DFT results

According to DFT-r2SCAN, a cadmium atom occupying a gold lattice site (next to 4 Au, 6 Pd and 2 Sc) in Sc2Pd5Au5 (C2/m) (1 in 15) has a unit cell dimension a of 12.32 Å, a unit-cell parameter b of 3.950 Å, a c-axis length of 9.130 Å, an average of the 12 shortest interatomic distances from the doping site of 2.887 Å and a volume change per atom of 0.327 %.
According to DFT-r2SCAN, ordered CdHgSi0.5Ge0.5Se4 (C2) has an enthalpy of mixing ΔH_mix from the I-4 end members CdHgGeSe4 and CdHgSiSe4 of 0.425 meV per atom.
According to DFT-r2SCAN, a neutral vacancy on the copper sublattice in IrCuB (Fdd2) (24-atom cell) has an average DOS within approximately ±0.4 eV of the Fermi level of 0.227 states/eV per atom.
According to DFT-HSE06, the (11-20) surface of Mg3N2 (R-3c) (8.1 Å film) has a theoretical E_g of 1.26 eV. Measurements on bulk Mg3N2 (anti-bixbyite, Ia-3) find a band gap of 2.8 eV.
At the DFT-PBEsol level, ordered RuAl0.5Ga1.5 (C2) shows a formation energy from the elements of -0.51 eV per atom.
According to DFT-r2SCAN, ordered Ge0.75Si0.25 (P2_1/m) has a theoretical largest gap near E_F of 0.439 eV and a theoretical electronic gap between occupied and empty levels of 0.439 eV.
At the DFT-r2SCAN level, the (001) surface of Sr3ZnIn (Cmcm) (8.5 Å film) shows a work function Φ of 2.93 eV.
According to vdW-DF-C09, As9SeS5 (Cm) (remark: doubtful: it includes the strain energy of another functional's geometry) has a formation energy from the elements of -0.18 eV per atom.
At the DFT-PBEsol level, Cs2AgCoCl6 (P-3m1) (remark: doubtful) shows an electron band mass of 2.08 m_e.
According to rigid-ion Morse (force field), CaGeO3 (C2/c) has an atomic volume of 13.6 Å³ per atom. Experimentally, CaGeO3 (Pnma) has a volume of 10.32 Å³/atom (diffraction).
At the DFT (LDA) level, a neutral titanium-on-molybdenum antisite defect in TiMoCN (P-3m1) (32-atom cell) shows an average DOS within approximately ±0.4 eV of the Fermi level of 0.498 states/eV per atom.
According to v2-sregTM, In3Ga2P5 (I-4m2) has a directional harmonic mean hole mass ⟨1/m_h*⟩⁻¹ of 0.199 m_e.
According to DFT-r2SCAN, the (010) surface of MnFe3Co (Imm2) (5.2 Å film) has a theoretical E_g of 0.00 eV.
At the r2SCAN+D3(BJ) level, a neutral vacancy on the iodine sublattice (next to 2 Ca and 1 Cd) in Ca2CdI6 (C2/m) (27-atom cell) shows a net magnetic moment of the simulation cell (spin only) of 1 μ_B and a largest local magnetic moment (spin contribution) of 0.339 μ_B.
According to DFT-r2SCAN, a titanium atom occupying a molybdenum lattice site (8-fold site) in Ta4W2Mo3 (P-3m1) (1 in 12) has an average DOS within approximately ±0.4 eV of the Fermi level of 0.668 states/eV per atom.
At the DFT-r2SCAN level, Hf substituting for Ru in B2 VRu (Pm-3m) (12.5% Hf) shows an average DOS within approximately ±0.4 eV of the Fermi level of 1.238 states/eV per atom.
According to HSEsol, the (101) surface of Sr2Cu (I4/mcm) (10.3 Å film) has an average DOS within approximately ±0.2 eV of the Fermi level of 0.705 states/eV per atom.
At the DFT-PBEsol level, a sulfur atom occupying an oxygen lattice site (5-fold site) in palmierite-type Sr3V2O8 (1 in 32) shows a substitution energy E_sub of 3.10 eV.
According to rVV10, Zn3Sn5O8 (P4mm) has an electron band mass of 0.85 m_e.
At the TM level, the (100) surface of Ca2MgRh2 (P4/mbm) (10.4 Å film) shows an average DOS within approximately ±0.2 eV of the Fermi level of 0.499 states/eV per atom.
At the r2SCAN+SOC level, AuCu4Sn (F-43m) shows an average DOS within approximately ±0.4 eV of the Fermi level of 0.356 states/eV per atom.
According to DFT-HSE06, a nitrogen atom occupying an oxygen lattice site (next to 1 Fe) in Sr2FeO3Cl (P4/nmm) (8.33% N) has a net magnetic moment of the simulation cell (spin only) of 19 μ_B and a largest local magnetic moment (spin contribution) of 4.160 μ_B.
According to DFT (LDA), a two-dimensional structure of HfSe3 has an E_vac − E_CBM of 5.03 eV.
According to DFT-HSE06, the (110) surface of YTi2Co3 (P4/mmm) (10.5 Å film) (remark: doubtful: it includes the strain energy of another functional's geometry) has a surface energy γ of 1.85 J m-2.